DFT results

crystal, space group, case, theory, remark, result, observed
Nb₂Ga₃Pd₃, C222, -, HSEsol, -, density of electronic states g(E) within roughly 0.4 eV on either side of the Fermi level 0.553 states/eV per atom; maximum phonon frequency at Γ (simulation cell) 246.3 1/cm, -
SnPb2S2I2, C2/m, -, HSE06 hybrid DFT, -, cell volume per atom 35 Å^3/atom, -
beta-HgS, F-43m, +2.4% shear strain between [110] and [001], DFT (PBEsol), -, ⟨dNN⟩ 2.548 angstrom; minimum distance from Hg to its nearest neighbors 2.548 angstrom; maximum first-shell bond length around mercury 2.552 angstrom, -
ScNaSe₂, R3m, at the lattice parameters of ScAgSe₂, HLE17, -, calculated minimum direct band gap 2.208 eV, -
rock-salt aluminum nitride, -, (001) in-plane biaxial strain of -3.6%, AM05, without LO-TO splitting, maximum zone-center phonon frequency (no LO-TO splitting) 617 1/cm, "AlN (F-43m): highest zone-centre phonon = 646 cm⁻¹ (film, infrared spectroscopic ellipsometry)"
YPdZnGe₂, I4̄m2, -, DFT (PBEsol), -, E_form -0.7 eV per atom, -
ruthenium diboride (RuB₂), Pmmn, -, PET-OMat-S (machine-learned potential), -, E_form -0.3 eV per atom, -
Cs₂Li₃At₅, C2/m, -, DFT (PBEsol), -, calculated Eg 2.8 eV, -